{"formula": "SrNi2Si2N", "sg": "I4/mmm", "xc": "r²SCAN", "theoretical Eg [eV]": 0.0}
{"formula": "chalcopyrite lithium gallium ditelluride", "sg": "I4̄2d, tetragonal", "xc": "PBEsol", "a [Å]": 6.319, "c lattice constant [Å]": 11.76, "D_calc [g/cm³]": 4.693, "average distance from each atom to its closest neighbor [Å]": 2.649, "mean interatomic distance between lithium and its 4 nearest neighbouring atoms [Å]": 2.728, "expt.": "a = 6.338, c = 11.701 Å (chalcopyrite, 300 K, powder XRD)"}
{"formula": "Pt₄Rh₆LiAu", "sg": "I4/mmm, tetragonal", "xc": "r²SCAN", "formation energy [eV per atom]": 0.0}
{"formula": "Zn5Se3Te2", "sg": "R3m", "xc": "r²SCAN", "D_calc [g/cm³]": 5.433, "average distance from each atom to its closest neighbor [Å]": 2.489, "a [Å]": 4.139, "c lattice constant [Å]": 50.63, "average distance from the Zn site to its 4 nearest neighbors [Å]": 2.535}
{"formula": "Cu₃VO₃Te", "sg": "R3m, rhombohedral", "xc": "MS-B86bl", "formation energy [eV per atom]": -0.8}
{"formula": "stibnite antimony(III) sulfide", "xc": "rVV10", "remark": "without LO-TO splitting", "maximum zone-center phonon frequency (no LO-TO splitting) [1/cm]": 313}
{"formula": "Zr₂WNi", "sg": "P4/mmm, tetragonal", "xc": "HSE06", "theoretical Eg [eV]": 0.0}
{"formula": "RhSn₂", "sg": "Fm3̄m, cubic", "xc": "r²SCAN", "atomic volume [Å³ per atom]": 21, "expt.": "RhSn2 (I4/mcm): volume 19.25 Å³/atom (diffraction)"}
{"formula": "ScAlF6", "sg": "R-3", "xc": "r²SCAN", "remark": "doubtful", "direction-averaged hole mass mh (harmonic mean) [m_e]": 7.274}
{"formula": "HgPbCl₆", "sg": "R3̄, rhombohedral", "case": "on the lattice of HgSnCl6", "xc": "RS-DDH", "theoretical Eg [eV]": 2.0}
{"formula": "ordered Sn₀.₄Ge₀.₂Si₀.₄", "sg": "R3̄m, rhombohedral", "case": "+0.8% biaxial strain in the (0001) plane", "xc": "LDA", "density of states within about 0.2 eV of the Fermi energy [states/eV per atom]": 0.132, "strain-induced change in total energy [meV/atom]": 1.337, "average in-plane normal stress (+ tensile, − compressive) [GPa]": 0.999}
{"formula": "Hf2Nb2In", "sg": "I4/mmm", "xc": "PBEsol", "bulk modulus [GPa]": 131}
{"formula": "RuIr2Cu", "sg": "P4/mmm", "xc": "HSE06", "density of states within about 0.2 eV of the Fermi energy [states/eV per atom]": 0.613, "⟨vF⟩ [10⁵ m/s]": 6.271, "G_VRH [GPa]": 170.4, "aggregate Young's modulus Y (VRH) [GPa]": 428.1, "c11 [GPa]": 620.8, "c12 [GPa]": 117.6}
{"formula": "SrPb2S3", "sg": "P-3m1", "xc": "PET-MAD-S 1.6 (machine-learned potential)", "lowest zone-centre optic mode frequency (negative when imaginary) [1/cm]": 40.68, "orientation-averaged phonon thermal conductivity at 300 K [W/(m·K)]": 1.265, "κL (⊥ c, 300 K) [W/(m·K)]": 1.308, "c-axis lattice thermal conductivity at 300 K [W/(m·K)]": 1.179, "direction-averaged lattice contribution to the thermal conductivity at 300 K with every element isotopically pure [W/(m·K)]": 1.266}
{"formula": "K₂GaF₅", "sg": "P4/mmm, tetragonal", "xc": "r2SCANh", "theoretical Eg [eV]": 7.8}
{"formula": "scandium orthoaluminate", "sg": "R3c, rhombohedral", "xc": "r²SCAN", "remark": "without LO-TO splitting", "maximum zone-center phonon frequency (no LO-TO splitting) [1/cm]": 719}
{"formula": "SiTe2", "sg": "Ibam", "case": "-1.5% biaxial strain in the (001) plane", "xc": "rVV10", "strain-induced change in total energy [meV/atom]": 1.644, "average in-plane normal stress (+ tensile, − compressive) [GPa]": -0.551}
{"formula": "LaPbSbO₆", "sg": "P312, trigonal", "xc": "evGW0@PBEsol", "theoretical direct band gap [eV]": 3.955}
{"formula": "Ga3In2P4Sb", "sg": "Imm2", "case": "on the lattice of Ga3In2As4Sb", "xc": "HSE06", "theoretical direct band gap [eV]": 0.356}
{"formula": "Pb₃ZnSnTe₅", "sg": "R3m, rhombohedral", "xc": "SG4", "formation energy [eV per atom]": -0.3}
{"formula": "Ta₈Si₃C", "sg": "P422, tetragonal", "xc": "r²SCAN", "lowest zone-centre optic mode frequency (negative when imaginary) [1/cm]": -58.21}
{"formula": "Ba2SSe", "sg": "P4/mmm", "case": "on the lattice of Sr2SSe", "xc": "r²SCAN", "lowest zone-centre optic mode frequency (negative when imaginary) [1/cm]": 41.80, "average high-frequency dielectric constant": 5.106, "long-wavelength refractive index n∞ averaged over polarisation directions": 2.260, "birefringence (ne − no)": -0.003}
{"formula": "InB₃N₂Sb₂", "sg": "P4̄m2, tetragonal", "xc": "HSE06", "density of states within about 0.2 eV of the Fermi energy [states/eV per atom]": 0.042}
{"formula": "In5Al2As4Bi3", "sg": "R3m", "xc": "PBEsol", "theoretical Eg [eV]": 0.0}